Calculated properties

Formula, Space group, System, experiment, Theory, B0 [GPa]
scandium gallium oxide (ScGaO3), "R3c, No. 161", with the lattice vectors of InGaO3, -, GGA-PBEsol, 152
CsCl-type ScMg, -, -, -, WC, 51
Ti-Ru-Ir-Al compound TiRuIrAl, "P4mm, No. 99", -, -, GGA-PBEsol, 239
rock-salt ZnO, Fm-3m, -, "bulk modulus = 194 GPa (powder, 300 K, high-pressure X-ray diffraction)", GGA-PBE, 166
ordered Hg0.5Zn0.5Se, "R3m, No. 160", -, -, PBE+D3(BJ), 54
LaZn2SbO6, "R-3, No. 148", -, -, MACE-MPA-0 (machine-learned potential), 127
Pd6GeSi2, "P-6, No. 174", -, -, MACE-MPA-0 (machine-learned potential), 161
titanium vanadium carbide (TiVC2), "P4/mmm, No. 123", -, -, MACE-MPA-0 (machine-learned potential), 314
titanium nitride (TiN), "Fm-3m, No. 225", with the lattice vectors of ZrN, "unstrained TiN (cubic, Fm-3m): bulk modulus = 325 GPa", WC, 88
wurtzite CdTe, -, -, "CdTe (phase not stated): bulk modulus = 42.4 GPa (298 K, adiabatic, from measured elastic constants)", GGA-PBE, 36
titanium tantalum vanadium silicide (TiTaVSi6), "P2, No. 3", -, -, PET-MAD-S 1.6 (machine-learned potential), 158
SrAs2O6, P-31m, -, -, GGA-PBEsol, 120